DFT results

[LDA] Sb2TiAlO6 [Pmm2] (remark: doubtful: it includes the strain energy of another functional's geometry): formation enthalpy = -2.3 eV/atom
[PW91] AlPtMo3Nb3 [Pmm2], -3% axial strain in the [100] direction: mean density of states in a window of roughly ±0.2 eV centred on E_F = 1.108 states/eV per atom
[GGA-PBE] TiZnLi2O4 [P-6m2] (remark: doubtful): directional harmonic mean hole mass ⟨1/m_h*⟩⁻¹ = 0.947 m₀
[PET-OMat-S (machine-learned potential)] thortveitite-type indium digermanate [C2/m], +0.8% axial strain in the [100] direction: volume per atom = 14 Å³/atom; vs experiment: unstrained In2Ge2O7 (C2/m): volume = 12.54 Å³/atom (diffraction)
[PET-OMAD-S+D3(BJ) (machine-learned potential)] WSnO5 [I4mm]: volume per atom = 18 Å³/atom
[EAM (force field)] Ni8CoFe3 [Pmmm] (remark: without LO-TO splitting): highest optical phonon frequency at Γ = 311 cm-1
[PBE+D3(BJ)] TiHf2Se6 [P-3m1] (remark: without LO-TO splitting): highest optical phonon frequency at Γ = 279 cm-1
[GGA-PBE] hcp gold [P6_3/mmc]: D_calc = 18.18 g cm⁻³, avg. NN distance r_NN = 2.921 Å, a-axis lattice constant = 2.921 Å, c-axis length = 4.872 Å, average distance from the Au site to its 12 nearest neighbors = 2.942 Å; vs experiment: a = 2.9, c = 4.88 Å (diffraction); Au (fc cubic, Fm-3m): density = 19.3 g/cm³ (293 K)